{"compound": "Na₂Li₃Mn₃O₈", "space_group": "P2/m, #10", "method": "r2SCAN+U", "calculated E_gap [eV]": 1.7}
{"compound": "Na2In2GeS6", "space_group": "Fdd2", "method": "r2SCAN+rVV10", "calculated E_gap [eV]": 2.7, "experiment": "Na2In2GeS6 (Cc): band gap 3.17 eV (powder, 298 K, UV-vis diffuse reflectance)"}
{"compound": "Fe₄SiP₃", "space_group": "Pm, #6", "system": "nonmagnetic calculation", "method": "DFT-r2SCAN", "calculated E_gap [eV]": 0.0}
{"compound": "RbLu₂OF₅", "space_group": "I-4m2, #119", "method": "DFT-HSE06", "calculated E_gap [eV]": 6.6}
{"compound": "Pb2HfZrO6", "space_group": "Cm", "method": "DFT-HSE06", "calculated E_gap [eV]": 3.7}
{"compound": "TlCaCl₃", "space_group": "Cmcm, #63", "method": "G0W0 with spin-orbit coupling", "calculated E_gap [eV]": 6.2}
{"compound": "Ni3TeO6", "space_group": "R-3", "method": "r2SCANh", "calculated E_gap [eV]": 3.3, "experiment": "Ni3TeO6 (R3): optical gap 2.6 eV (roughly, the onset of strong interband transitions, at 4.2 and 300 K, from optical transmittance, on a single crystal)"}
{"compound": "monazite-type CaSO₄", "space_group": "P2₁/c, #14", "method": "DD-r2SCANH", "calculated E_gap [eV]": 10.5}
{"compound": "SnBr₂", "space_group": "Pnma, #62", "method": "DFT-HSE06", "calculated E_gap [eV]": 3.2, "experiment": "band gap 3.5 eV (single crystal, 300 K, optical absorption)"}
{"compound": "Li₅GeN₃", "space_group": "C2/m, #12", "method": "DD-r2SCANH with spin-orbit coupling", "calculated E_gap [eV]": 4.7}
{"compound": "PdCl₂", "space_group": "Cccm, #66", "method": "DFT-HSE06", "calculated E_gap [eV]": 0.9}
{"compound": "Cs₂NiAs₂", "space_group": "P2₁/c, #14", "method": "DFT-HSE06", "calculated E_gap [eV]": 0.0}